Simulation summary

crystal  space group  case  functional  remark  result  experiment
Sr2Se3  I41md, tetragonal  -  HSE06 hybrid DFT  -  lattice constant a 5.966 Å; lattice constant c 15.98 Å; density 4.812 g/cm³; mean distance to the nearest neighbour 2.804 Å; shortest distance from Se to its first shell of neighbours 2.383 Å; longest distance from Se to its first shell of neighbours 3.236 Å  -
NbTi5C6  P-3m1, trigonal  +3% uniaxial strain along [0001]  r2SCAN meta-GGA  -  lattice constant a 3.066 Å; lattice constant c 15.52 Å; density 5.315 g/cm³; mean distance to the nearest neighbour 2.185 Å; shortest distance from C to its first shell of neighbours 2.173 Å; longest distance from C to its first shell of neighbours 2.221 Å  -
Cs2LiAlCl6  P-3m1, trigonal  -  r2SCAN meta-GGA  -  lattice constant a 7.223 Å; lattice constant c 6.043 Å; density 3.116 g/cm³; mean distance to the nearest neighbour 2.614 Å  -
NaMoTl2F6  Fm-3m, cubic  +1% biaxial strain in the (111) plane  HSE06 hybrid DFT  -  lattice constant a 8.743 Å; density 6.380 g/cm³; mean distance to the nearest neighbour 2.283 Å; shortest distance from Na to its first shell of neighbours 2.316 Å; longest distance from Na to its first shell of neighbours 2.316 Å; strain normal to the (111) plane -0.973 %  unstrained NaMoTl2F6 (elpasolite, Fm-3m): a = 8.65 Å (powder diffraction), density = 6.45 g/cm³ (powder)
SnGe  Pmma, orthorhombic  at 6 GPa  r2SCAN meta-GGA  -  lattice constant a 4.172 Å; lattice constant b 4.213 Å; lattice constant c 5.994 Å; density 6.030 g/cm³; mean distance to the nearest neighbour 2.518 Å; shortest distance from Sn to its first shell of neighbours 2.576 Å  -
TiSn2S4Se2  P-3m1, trigonal  -  rVV10  -  lattice constant a 3.713 Å; lattice constant c 17.71 Å; density 4.487 g/cm³; mean distance to the nearest neighbour 2.605 Å  -
BC8 Si  -  at 4 GPa  r2SCAN meta-GGA  -  lattice constant a 6.557 Å; density 2.647 g/cm³; mean distance to the nearest neighbour 2.305 Å; shortest distance from Si to its first shell of neighbours 2.305 Å; longest distance from Si to its first shell of neighbours 2.359 Å; change in volume -3.874 %  Si (Ia-3) at ambient pressure: a = 6.636 Å (powder); Si (Si-III (gamma), cubic, Ia-3): density = 2.559 g/cm³ (metastable, after pressure release)
Cu2GeTe3  Imm2, orthorhombic  -0.75% uniaxial strain along [001]  r2SCAN meta-GGA  -  lattice constant a 4.304 Å; lattice constant b 12.67 Å; lattice constant c 5.887 Å; density 6.024 g/cm³; mean distance to the nearest neighbour 2.565 Å; shortest distance from Ge to its first shell of neighbours 2.614 Å  Cu2GeTe3 (Imm2): a = 4.212 Å (X-ray powder diffraction, on the paper's own axes); unstrained Cu2GeTe3 (cubic, F-43m): density = 6.11 g/cm³ (X-ray density from measured cell)
Zr4TiZn  P4/mmm, tetragonal  -  r2SCAN meta-GGA  -  lattice constant a 3.141 Å; lattice constant c 12.60 Å; density 6.385 g/cm³; mean distance to the nearest neighbour 2.982 Å  -
HfZr3V4Ge4  I4mm, tetragonal  -  r2SCAN meta-GGA  -  lattice constant a 5.242 Å; lattice constant c 14.62 Å; density 7.827 g/cm³; mean distance to the nearest neighbour 2.641 Å  -
In3Al2As4Sb  Imm2, orthorhombic  -  r2SCAN meta-GGA  -  lattice constant a 4.252 Å; lattice constant b 4.270 Å; lattice constant c 30.12 Å; density 4.979 g/cm³; mean distance to the nearest neighbour 2.569 Å  -
InAsS  P21/m, monoclinic  +2.4% uniaxial strain along [100]  r2SCAN meta-GGA  -  lattice constant a 4.122 Å; lattice constant b 3.889 Å; lattice constant c 8.479 Å; density 5.443 g/cm³; mean distance to the nearest neighbour 2.534 Å; shortest distance from S to its first shell of neighbours 2.544 Å  -
HfO2  P42/nmc, tetragonal  at 5 GPa  r2SCAN meta-GGA  -  lattice constant a 3.540 Å; lattice constant c 5.114 Å; density 10.91 g/cm³; mean distance to the nearest neighbour 2.049 Å; shortest distance from Hf to its first shell of neighbours 2.049 Å; longest distance from Hf to its first shell of neighbours 2.049 Å  HfO2 (phase not stated) at ambient pressure: density = 10.2 g/cm³
Ga2AlP3  Cmc21, orthorhombic  -  r2SCAN meta-GGA  -  lattice constant a 3.852 Å; lattice constant b 20.00 Å; lattice constant c 6.345 Å; density 3.524 g/cm³; mean distance to the nearest neighbour 2.361 Å; mean distance from P to its 4 nearest neighbours 2.365 Å  -
GaAl2N2P  Cm, monoclinic  +1.2% biaxial strain in the (100) plane  r2SCAN meta-GGA  -  lattice constant a 11.09 Å; lattice constant b 3.399 Å; lattice constant c 4.792 Å; density 3.705 g/cm³; mean distance to the nearest neighbour 1.988 Å; shortest distance from Ga to its first shell of neighbours 2.001 Å  -
orthorhombic CaSnO3  -  -  r2SCAN meta-GGA  -  lattice constant a 5.684 Å; lattice constant b 7.894 Å; lattice constant c 5.513 Å; density 5.552 g/cm³; mean distance to the nearest neighbour 2.116 Å  a = 3.92 Å (perovskite, on the paper's own axes), density = 5.572 g/cm³ (perovskite type, X-ray cell volume)
Al3PAs2  I-4m2  -  r2SCAN meta-GGA  -  lattice constant a 3.967 Å; lattice constant c 16.81 Å; density 3.287 g/cm³; mean distance to the nearest neighbour 2.419 Å; shortest distance from As to its first shell of neighbours 2.446 Å; longest distance from As to its first shell of neighbours 2.447 Å  -
SnGe4Si7  P3m1, trigonal  -  r2SCAN meta-GGA  -  lattice constant a 3.961 Å; lattice constant c 19.46 Å; density 3.805 g/cm³; mean distance to the nearest neighbour 2.401 Å  -
AgMnO2  C2/m, monoclinic  -2% biaxial strain in the (100) plane  r2SCAN meta-GGA  not the ground state  lattice constant a 5.625 Å; lattice constant b 2.838 Å; lattice constant c 6.220 Å; density 6.575 g/cm³; mean distance to the nearest neighbour 1.959 Å; shortest distance from O to its first shell of neighbours 1.917 Å  -
K6O2S  P-31m, trigonal  -  HSE06 hybrid DFT  -  lattice constant a 6.943 Å; lattice constant c 6.651 Å; density 1.786 g/cm³; mean distance to the nearest neighbour 2.673 Å; shortest distance from K to its first shell of neighbours 2.605 Å; longest distance from K to its first shell of neighbours 2.605 Å  -
Ge3C  R-3m  +0.8% biaxial strain in the (0001) plane  r2SCAN meta-GGA  -  lattice constant a 3.670 Å; lattice constant c 36.03 Å; density 5.450 g/cm³; mean distance to the nearest neighbour 2.131 Å; shortest distance from C to its first shell of neighbours 1.992 Å; longest distance from C to its first shell of neighbours 2.200 Å  -
CaNb2O6  C2/m  -  DFT (PBEsol)  doubtful  lattice constant a 9.964 Å  -
C54 TiSi2  Fddd  -2.4% uniaxial strain along [100]  r2SCAN meta-GGA  -  lattice constant a 4.662 Å; lattice constant b 8.240 Å; lattice constant c 8.567 Å; density 4.200 g/cm³; mean distance to the nearest neighbour 2.524 Å; shortest distance from Si to its first shell of neighbours 2.513 Å  TiSi2 (Fddd): a = 4.8, b = 8.27, c = 8.55 Å (quoted from Rosenkranz and Frommeyer, on the paper's own axes); unstrained TiSi2 (orthorhombic, Fddd): density = 4.13 g/cm³ (X-ray density)
HPbSeCl  C2/m, monoclinic  +1.5% biaxial strain in the (001) plane  r²SCAN+rVV10  -  lattice constant a 11.23 Å; lattice constant b 4.348 Å; lattice constant c 8.815 Å; density 5.488 g/cm³; mean distance to the nearest neighbour 2.116 Å; shortest distance from Pb to its first shell of neighbours 2.765 Å  -
Hg3Zn5S5Se3  P3m1, trigonal  +1.2% biaxial strain in the (0001) plane  r2SCAN meta-GGA  -  lattice constant a 4.037 Å; lattice constant c 26.47 Å; density 5.893 g/cm³; mean distance to the nearest neighbour 2.423 Å; shortest distance from Se to its first shell of neighbours 2.438 Å; longest distance from Se to its first shell of neighbours 2.632 Å  -
In3GaS6  R3, rhombohedral  -  r2SCAN meta-GGA  -  lattice constant a 6.491 Å; lattice constant c 17.45 Å; density 4.746 g/cm³; mean distance to the nearest neighbour 2.502 Å  -
Ti6N  P-31m, trigonal  -  r2SCAN meta-GGA  -  lattice constant a 5.115 Å; lattice constant c 4.752 Å; density 4.646 g/cm³; mean distance to the nearest neighbour 2.075 Å; shortest distance from Ti to its first shell of neighbours 2.075 Å; longest distance from Ti to its first shell of neighbours 2.075 Å  -
BaMgGa3  I-4m2, tetragonal  -  r2SCAN meta-GGA  -  lattice constant a 4.544 Å; lattice constant c 11.46 Å; density 5.202 g/cm³; mean distance to the nearest neighbour 2.845 Å  -
Pd7Ag  Fm-3m, cubic  -  r2SCAN meta-GGA  -  lattice constant a 7.859 Å; density 11.67 g/cm³; mean distance to the nearest neighbour 2.779 Å  -
Ag2O3  Fdd2, orthorhombic  +3% uniaxial strain along [001]  HSE06 hybrid DFT  -  lattice constant a 10.37 Å; lattice constant b 12.63 Å; lattice constant c 3.933 Å; density 6.802 g/cm³; mean distance to the nearest neighbour 1.959 Å; shortest distance from Ag to its first shell of neighbours 1.937 Å  Ag2O3 (Fdd2): a = 10.49, b = 12.869, c = 3.664 Å (diffraction, on the paper's own axes); unstrained Ag2O3 (Fdd2): density = 7.084 g/cm³
Ir3PtGa4  P4/mmm  -  r2SCAN meta-GGA  -  lattice constant a 2.902 Å; lattice constant c 13.43 Å; density 15.43 g/cm³; mean distance to the nearest neighbour 2.634 Å  -
In3SbTe2  C2/m, monoclinic  -  DFT (PBEsol)  -  lattice constant a 7.483 Å; lattice constant b 4.331 Å; lattice constant c 10.55 Å; density 7.010 g/cm³; mean distance to the nearest neighbour 3.028 Å; mean distance from Sb to its 6 nearest neighbours 2.987 Å  -